DFT results

Formula & Symmetry & Case & Functional & Remark & Result & expt. \\
\hline
B20 CoSi & P213 & - & GFN1-xTB (tight binding) & without LO-TO splitting & highest Γ-point phonon frequency 410 1/cm & highest zone-centre phonon = 423.4 cm⁻¹ (B20 cubic, single crystal, 40 K, inelastic neutron scattering) \\
Cd$_{2}$SeTe & C2/m & - & LDA & - & mean density of states in a window of roughly ±0.2 eV centred on E$_{F}$ 0.250 states/eV per atom & - \\
wurtzite AlN & P6$_{3}$mc & +0.75% (0001) biaxial strain & r2SCAN & - & strain energy E$_{s}$ 1.756 meV atom⁻¹; mean in-plane stress (negative in compression) 3.558 GPa & - \\
PtZr & Pm-3m & - & LAK & - & mean density of states in a window of roughly ±0.2 eV centred on E$_{F}$ 0.913 states/eV per atom; mean carrier speed at the Fermi energy 5.860 10⁵ m/s & - \\
Bi$_{4}$TeSe$_{3}$ & R-3m & +1% (0001) biaxial strain & PET-MAD-S 1.6 (machine-learned potential) & - & strain energy E$_{s}$ 0.690 meV atom⁻¹; mean in-plane stress (negative in compression) 0.421 GPa & - \\
GeGa$_{2}$Te$_{4}$ & R-3m & -1.5% uniaxial deformation along [0001] & r2SCAN+rVV10 & - & mean density of states in a window of roughly ±0.2 eV centred on E$_{F}$ 0.372 states/eV per atom & - \\
CuScO$_{2}$ & P6$_{3}$/mmc & keeping the CuGaO$_{2}$ lattice & PBEsol & - & minimum optical phonon frequency ω$_{min}$ at the Γ point (imaginary modes negative) 13.16 1/cm; average ε$_{∞}$ 6.719; orientationally averaged refractive index in the long-wavelength limit 2.592 & - \\
Al$_{4}$P$_{3}$As & Amm2 & - & PET-OMAD-S+D3(BJ) (machine-learned potential) & - & Debye temperature (elastic) 460.5 K & - \\
TaWSe$_{4}$ & - & two-dimensional crystal & LDA & doubtful: it includes the strain energy of another functional's geometry & ΔE$_{f}$ -0.63 eV atom⁻¹ & - \\
Cs$_{3}$Sr & Pm-3m & keeping the Rb$_{3}$Sr lattice & optB88-vdW & - & K$_{0}$ 4 GPa & - \\
In$_{3}$Ga$_{2}$AlAsN$_{5}$ & P3m1 & at 4 gigapascals & PBEsol & - & unit-cell edge length a 3.411 Å; unit-cell parameter c 34.62 Å; ρ 6.242 g/cc; mean nearest-neighbor separation 2.032 Å; smallest first-neighbour distance of aluminum 1.828 Å; d$_{max}$ from Al to its first coordination shell 2.031 Å & - \\
Ti$_{3}$Co$_{2}$NiSi$_{3}$ & Amm2 & +0.75% (001) biaxial strain & r2SCAN & - & mean density of states in a window of roughly ±0.2 eV centred on E$_{F}$ 0.659 states/eV per atom & - \\
NbWV$_{2}$O$_{8}$ & Cmm2 & - & PBEsol & - & magnetic moment 0.22 μB/atom & - \\
CsNaSe & F-43m & - & SCAN & - & computed direct band gap 2.319 eV & - \\
CuV$_{2}$O$_{6}$ & P-1 & +1.5% (010) biaxial strain & PBE+rVV10L & - & magnetic moment 0.11 μB/atom & - \\
GaAl$_{2}$BN$_{4}$ & P3m1 & - & PET-OMat-S (machine-learned potential) & - & V/N 9.8 Å^3/atom & - \\